GFN1-xTB (tight binding) gives W3MoS5Se3 (space group P3m1) (+1.6% uniaxial strain along [11-20]) (remark: doubtful: it relaxed to a cell whose proportions differ from the given one's by over 8%) an average volume per atom of 18 Å³/atom.
PBEsol+D3(BJ) gives orthorhombic GaAl₂As₂Sb (space group Imm2, no. 44) (+1.2% biaxial strain in the (010) plane) an average volume per atom of 25 Å³/atom.
HSE06 gives hexagonal indium phosphide (space group P6₃/mmc, no. 194) an average volume per atom of 21 Å³/atom. Experimentally, InP (F-43m) has a volume of 25.03 Å³/atom (diffraction).
SCAN predicts that TiTe2 (space group Fd-3m) has an average volume per atom of 28 Å³/atom. Experimentally, TiTe2 (P-3m1) has a volume of 26.76 Å³/atom (diffraction).
r²SCAN predicts that trigonal Al₂NP (space group P3m1, no. 156) (at 2.5 GPa) has an average volume per atom of 15 Å³/atom.
r²SCAN predicts that tetragonal Zr₄WCr (space group P4/mmm, no. 123) has an average volume per atom of 20 Å³/atom.
PBEsol predicts that Ca4Pt2FeNiN2 (space group I4/mmm) has an average volume per atom of 17 Å³/atom.
HISS+SOC predicts that SrCaPt2Ga (space group Imm2) has an average volume per atom of 23 Å³/atom.
r2SCAN+SOC predicts that rhombohedral ordered Si₀.₃Ge₀.₇ (space group R3m, no. 160) (-1% biaxial strain in the (0001) plane) has an average volume per atom of 22 Å³/atom.
r2SCAN+SOC gives monoclinic K₂AcSbS₄ (space group P2/m, no. 10) an average volume per atom of 29 Å³/atom.
PET-OMAD-S (machine-learned potential) gives monoclinic ordered Ga₀.₂₅Al₀.₇₅P₀.₂₅As₀.₇₅ (space group Pm, no. 6) an average volume per atom of 22 Å³/atom.
MACE-MPA-0 (machine-learned potential) predicts that CdAs2 (space group P-3m1) has an average volume per atom of 23 Å³/atom.